Computed values

formula  symmetry  case  method  result  experiment
Fe4PtPdNi2  Pmm2, no. 25  (100) in-plane biaxial strain of -4.5%  r²SCAN  density of states within about 0.2 eV of the Fermi level 0.556 states/eV per atom; spin polarisation near the Fermi level -59.25 %; largest spin moment on one atom 3.272 μB  -
Mo  Im-3m  -  GGA-PBEsol  density of states within about 0.2 eV of the Fermi level 0.627 states/eV per atom; mean Fermi velocity 7.766 10⁵ m/s; Drude plasma energy (mean over directions) 8.535 eV; resistivity times mean free path, ρλ (mean over directions) 6.086 10⁻¹⁶ Ω m²  plasma energy = 7.46 eV (Drude fit by eye to infrared optical constants); Mo (Im-3m): product of resistivity and mean free path = 6.2 10⁻¹⁶ Ω m² (film, 295 K, by Fuchs' model, Fuchs-Sondheimer fit of resistivity against thickness)